First-principles data

formula; space group; system; theory; result; measured
ScAgP2S6; P-31c; -; r2SCAN+D3(BJ); "lattice constant a 6.152 Å; lattice constant c 12.83 Å; density 3.216 g/cm³; mean distance to the nearest neighbour 2.154 Å; mean spacing of the layers 6.414 Å"; a = 6.174, c = 12.897 Å (diffraction)
Co3Ni2Si10; C2/m, monoclinic; Al atom occupying a Si lattice site (next to 2 Co and 2 Ni), 10% Al; PBE; "lattice constant a 12.68 Å; lattice constant b 3.819 Å; lattice constant c 9.352 Å; mean distance from the doped site to its 4 nearest neighbours 2.394 Å; change in volume per atom 1.464 %"; -
Ta2SSe3; P3m1, trigonal; I atom occupying a Se lattice site (site 3 of 3), 1 in 12; r2SCAN+D3(BJ); "lattice constant a 3.431 Å; lattice constant c 12.80 Å; mean distance from the doped site to its 3 nearest neighbours 2.859 Å; change in volume per atom 2.434 %"; -
zirconium triselenide; P21/m, monoclinic; La atom occupying a Zr lattice site, 25% La; r2SCAN+D3(BJ); "lattice constant a 5.511 Å; lattice constant b 3.856 Å; lattice constant c 9.684 Å; mean distance from the doped site to its 8 nearest neighbours 3.022 Å; change in volume per atom 6.589 %"; -
CdZnS2; P3m1, trigonal; Sb atom occupying a Cd lattice site, 25% Sb; PBEsol; "lattice constant a 3.885 Å; lattice constant c 6.722 Å; mean distance from the doped site to its 4 nearest neighbours 2.673 Å; change in volume per atom 0.010 %"; -
MoCrC2; P63/mmc, hexagonal; -; PBEsol; "lattice constant a 2.796 Å; lattice constant c 10.87 Å"; -
ZrPtS2Se2; P3m1, trigonal; -; r2SCAN+D3(BJ); "lattice constant a 3.668 Å; lattice constant c 11.30 Å"; -
hafnium(IV) oxide; P42/nmc, tetragonal; -; PBEsol; "lattice constant a 3.552 Å; lattice constant c 5.131 Å; density 10.80 g/cm³"; HfO2 (phase not stated): density = 10.108 g/cm³ (X-ray diffraction)